DFT results

With r²SCAN+rVV10, we obtain for BiNiZr in Cmcm, orthorhombic a ΔH$_{f}$ of -0.42 eV/atom.
Calculations on MgHfBi in I4/mmm with DFT (PBEsol) yield a ΔH$_{f}$ of -0.25 eV/atom.
Calculations on Cu$_{2}$Pd$_{2}$Ba$_{3}$ in C2/m, monoclinic with r²SCAN+SOC (remark: doubtful: it includes the strain energy of another functional's geometry) yield a ΔH$_{f}$ of -0.32 eV/atom.
With MACE-MPA-0 (machine-learned potential), we obtain for Sn$_{2}$Ni$_{3}$Sb$_{2}$ in Cm, monoclinic a ΔH$_{f}$ of -0.22 eV/atom.
Calculations on CuCN$_{2}$ in Cmcm, orthorhombic with DFT (r2SCAN) (remark: doubtful: two programs disagree under PBEsol) yield a ΔH$_{f}$ of 0.25 eV/atom.
Calculations on Al$_{2}$Sr$_{2}$O$_{5}$ in Ima2, orthorhombic with DFT (PBEsol) yield a ΔH$_{f}$ of -3.03 eV/atom.
Calculations on In$_{2}$AlGa$_{3}$Sb$_{3}$As$_{3}$ in P1, triclinic with DFT (LDA) (remark: doubtful: it includes the strain energy of another functional's geometry) yield a ΔH$_{f}$ of -0.17 eV/atom.
With PET-MAD-S 1.6 (machine-learned potential), we obtain for La2IrPd in P21/m a ΔH$_{f}$ of -0.84 eV/atom.
With DFT (r2SCAN), we obtain for Pd$_{2}$Te in I4/mmm, tetragonal a ΔH$_{f}$ of -0.25 eV/atom.
With MACE-MPA-0 (machine-learned potential), we obtain for YAsO$_{4}$ in P6$_{2}$22, hexagonal a ΔH$_{f}$ of -2.33 eV/atom.
Calculations on GeSc$_{2}$Te$_{4}$ in I$\bar{4}$m2, tetragonal with SCAN (remark: doubtful: it includes the strain energy of another functional's geometry) yield a ΔH$_{f}$ of -0.89 eV/atom.
With DFT (PBEsol), we obtain for α-MnSO$_{4}$ a ΔH$_{f}$ of -1.50 eV/atom. Experiment gives it a formation enthalpy of -1.8416 eV/atom (orthorhombic, 298 K).
With r²SCAN+SOC, we obtain for Ga$_{3}$Cd$_{3}$V in R$\bar{3}$m, rhombohedral a ΔH$_{f}$ of 0.04 eV/atom.
With PET-MAD-S 1.6 (machine-learned potential), we obtain for Pd$_{4}$Pt$_{5}$Rh in P4/mmm, tetragonal a ΔH$_{f}$ of -0.05 eV/atom.
Calculations on Cu$_{9}$NiLi$_{2}$ in P$\bar{3}$m1, trigonal with SevenNet-l3i5 (machine-learned potential) yield a ΔH$_{f}$ of -0.03 eV/atom.
Calculations on SnBaS$_{3}$ in C2/m, monoclinic with hybrid DFT (HSE06) yield a ΔH$_{f}$ of -1.20 eV/atom.
Calculations on ZnCa$_{3}$N in Pm$\bar{3}$m, cubic with DFT (LDA) yield a ΔH$_{f}$ of -0.63 eV/atom.
Calculations on Ir$_{8}$W in I4/mmm, tetragonal with DFT (LDA) (remark: doubtful: it includes the strain energy of another functional's geometry) yield a ΔH$_{f}$ of -0.15 eV/atom.
With DFT (r2SCAN), we obtain for Al$_{2}$InB$_{2}$As$_{5}$ in R3m, rhombohedral a ΔH$_{f}$ of -0.08 eV/atom.
With DFT (r2SCAN), we obtain for an isolated sheet of Zr$_{3}$S$_{2}$Se$_{3}$Te in Cm, monoclinic (1 layer) (remark: doubtful: it includes the strain energy of another functional's geometry) a ΔH$_{f}$ of -1.55 eV/atom.
Calculations on LuLa$_{7}$Si$_{8}$O$_{28}$ in P1, triclinic with DFT (PBEsol) yield a ΔH$_{f}$ of -3.22 eV/atom.
With MACE-MPA-0 (machine-learned potential), we obtain for ScZr8 in I4/mmm a ΔH$_{f}$ of 0.03 eV/atom.
Calculations on Mo$_{3}$V$_{2}$Nb$_{4}$ in P$\bar{3}$m1, trigonal with PET-OMAD-S (machine-learned potential) yield a ΔH$_{f}$ of -0.06 eV/atom.
Calculations on CoIrCaSi$_{2}$ in I$\bar{4}$m2, tetragonal with PET-OMat-S (machine-learned potential) yield a ΔH$_{f}$ of -0.78 eV/atom.
With vdW-DF-C09, we obtain for YTaN2O in Pmc21 (remark: doubtful: it includes the strain energy of another functional's geometry) a ΔH$_{f}$ of -2.40 eV/atom.
Calculations on SrRbCsSe$_{2}$O$_{8}$ in R3m, rhombohedral with AM05 (remark: doubtful: it includes the strain energy of another functional's geometry) yield a ΔH$_{f}$ of -1.33 eV/atom.
With DFT (r2SCAN), we obtain for Mn3Si in Pmmn (remark: doubtful: it includes the strain energy of another functional's geometry) a ΔH$_{f}$ of -0.04 eV/atom. Experiment gives Mn3Si (Fm-3m) a formation enthalpy of -136.8 kJ/mol.
With optB86b-vdW, we obtain for Al$_{2}$SrO$_{4}$ in Ama2, orthorhombic (remark: doubtful: it includes the strain energy of another functional's geometry) a ΔH$_{f}$ of -3.27 eV/atom. In experiments on Al2SrO4 (P21), the formation enthalpy is -2325 kJ/mol (298 K, Barin's thermochemical tables).
With rVV10, we obtain for MoSeTe in Imm2, orthorhombic a ΔH$_{f}$ of -0.38 eV/atom.
With SCAN+rVV10, we obtain for ordered In$_{0.2}$Ga$_{0.2}$Al$_{0.6}$Sb in R3m, rhombohedral (remark: doubtful: it includes the strain energy of another functional's geometry) a ΔH$_{f}$ of -0.15 eV/atom.
With SevenNet-0 (machine-learned potential), we obtain for BiAg$_{2}$O$_{4}$ in I4$_{1}$/a, tetragonal a ΔH$_{f}$ of -0.56 eV/atom.
Calculations on Ca6PdSb2 in P-62m with rMS-RPBEl yield a ΔH$_{f}$ of -0.70 eV/atom.